| formula | space group | theory | mean atomic volume [Å^3/atom] | measured |
|---|---|---|---|---|
| CsNpVCl6 | P312 | r2SCAN+U | 35.2 | - |
| BaMgAu2Ga | I-4m2 | r2SCAN | 24.0 | - |
| Ir3PdGe4 | Pm | r2SCAN | 15.7 | - |
| Sr2ZnPtO6 | C2/m | r2SCAN | 12.4 | - |
| Ba4Fe2S4I5 | I4/m | r2SCAN+rVV10 | 32.5 | volume = 32.34 Å³/atom (153 K, diffraction) |
| SrCaPd2Zn2 | P-3m1 | r2SCAN | 22.4 | - |
| CsRbBe2Br6 | C2/c | r2SCAN+rVV10 | 36.9 | - |
| InIrF6 | C2/m | r2SCAN+rVV10 | 13.1 | - |
| Ba3Pd2Cu | Pnma | r2SCAN | 31.4 | - |
| Ta2NbRu3 | Pmma | r2SCAN | 15.7 | - |
| Co25Ni4 | I-43m | r2SCAN | 10.8 | - |
| RuPtSb6 | C2/m | r2SCAN+rVV10 | 25.3 | - |
| Ca3Pt8Au | R3m | r2SCAN | 18.2 | - |
| InIrS | Pmn21 | r2SCAN | 18.5 | - |
| Na3Ba(NO3)4 | R32 | r2SCAN | 13.6 | - |
| HfTi2B4 | Immm | r2SCAN | 10.3 | - |